Simulation summary

Crystal	Space group	Theory	Remark	Result	lab value
Ag2KSbS4	I-42m	r²SCAN+rVV10, corrected for spin-orbit coupling	-	ΔHf -0.5 eV per atom	-
Sn3ZnCs2Se8	P212121	vdW-DF2	-	computed energy gap 0.8 eV	band gap = 2.12 eV (orthorhombic)
delta-vanadium nitride	-	OFR2	-	elastic stiffness constant C33 657 GPa; elastic stiffness constant C44 130 GPa; elastic stiffness constant C66 130 GPa	VN (Fm-3m): C44 = 133 GPa (film, line-focus acoustic microscopy)
A15 trivanadium silicide	Pm-3n	MS2	-	mean atomic volume 13 Å³/atom	volume = 13.03 Å³/atom (diffraction)
Laves phase Bi2Cs	-	revTPSS	-	ΔHf -0.4 eV per atom	-
Tl2Te3	Cc	vdW-DF-cx	-	mean atomic volume 34 Å³/atom	volume = 32.91 Å³/atom (diffraction)
CsCl-type CsI	Pm-3m	PET-OMATPES (a learned potential that was trained on r²SCAN), at its own relaxed structure and not DFT's	-	mean atomic volume 49 Å³/atom	volume = 47.62 Å³/atom (diffraction)
L12 Pt3Cr	-	BLYP	-	net magnetic moment μ 0.7 Bohr magnetons per atom	net moment = 0.63 μB/atom (from the magnetisation, on an annealed alloy)
hexagonal lanthanum bromide	-	r2SCAN	-	E_coh 4.28 eV per atom	cohesive energy = 4.32 eV per atom (heats of formation)
szomolnokite (FeSO4·H2O)	C2/c	HSE06+D3	D3 may have made this false	ΔHf -1.5 eV per atom	formation enthalpy = -1243.7 kJ/mol for FeSO4(H2O), or -1.4322 eV/atom (298 K)
NaCl-type terbium nitride	-	PBE	-	ΔHf -1.6 eV per atom	formation enthalpy = -350 kJ/mol (powder, 298 K, oxide melt solution calorimetry)
tetragonal iron(II) telluride	-	B3LYP	-	Fe spin magnetic moment ms 3.30 μB	ordered moment = 2 μB (for Fe)